Crystal	Symmetry	System	Functional	Remark	Top optical phonon [cm-1]	measured
In2Ga3P2Sb3	R3m, #160	-	PET-OMAD-S (machine-learned potential)	without LO-TO splitting	334	-
Ti2FeB6	R-3m, #166	-	hybrid DFT (HSE06)	without LO-TO splitting	923	-
Ba2NF	R-3m	at 8 GPa	r2SCAN+D4	without LO-TO splitting	427	-
Au2In2B	Immm, #71	-	DFT (PBEsol)	without LO-TO splitting	522	-
Mg6NPSb2	Fm-3m, #225	-	SevenNet-l3i5 (machine-learned potential)	without LO-TO splitting	541	-
NaAgF6	R-3	-1% uniaxial strain along [1-100]	DFT (PBEsol)	without LO-TO splitting	624	-
Co4NiPtGa6	I4/mmm, #139	at 15 GPa	DFT (PBEsol)	without LO-TO splitting	326	-
Ti2NbGa	Fm-3m, #225	-	PET-OMat-S (machine-learned potential)	without LO-TO splitting	235	-
Ba2ZrTiN4	P4mm, #99	+2.4% biaxial strain in the (001) plane, other dimensions held	MACE-MPA-0 (machine-learned potential)	without LO-TO splitting	729	-
Lu2IClBr4	P1	on the lattice of In2IClBr4	PET-OMat-S+D3(BJ) (machine-learned potential)	without LO-TO splitting	241	-
CaFeMnGe2	I-4m2, #119	-	DFT (r2SCAN)	without LO-TO splitting	255	-
MgAlGaSnAs4	I-4, #82	-	PBEsol+D3(BJ)	without LO-TO splitting	346	-
BaLa3Al8	P3m1, #156	-	PET-MAD-S 1.6 (machine-learned potential)	without LO-TO splitting	244	-
LiLaS2	R3m, #160	-	DFT (PBEsol)	without LO-TO splitting	291	-
Hf2VS3Te3	P3m1, #156	-	rVV10	without LO-TO splitting	302	-
stannite Cu2CdGeSe4	-	-	PET-OMat-S+D3(BJ) (machine-learned potential)	without LO-TO splitting	267	Cu2CdGeSe4 (Pmn21): highest zone-centre phonon 277 cm⁻¹ (powder, 295 K, micro-Raman)
LaFe2C2	I4/mmm	-	DFT (LDA)	without LO-TO splitting	630	-
hexagonal Mg3BN3	-	at 4 GPa	DFT (PBEsol)	without LO-TO splitting	1838	-
hexagonal Pt2Si	-	-	DFT (PBEsol)	without LO-TO splitting	389	-
CaZnGe	F-43m	-	DFT (PBEsol)	without LO-TO splitting	227	-
Pt3IrSi2	P-4m2, #115	-	DFT (PBEsol)	without LO-TO splitting	434	-
Pt2B	P63/mmc	+1.5% biaxial strain in the (0001) plane	PET-OMat-S (machine-learned potential)	without LO-TO splitting	438	-
MnB2	P63/mmc, #194	-	DFT (PBEsol)	without LO-TO splitting	1022	-
WMoIrCo	Pmmm, #47	+2.4% biaxial strain in the (001) plane, other dimensions held	PET-OMat-S (machine-learned potential)	without LO-TO splitting	186	-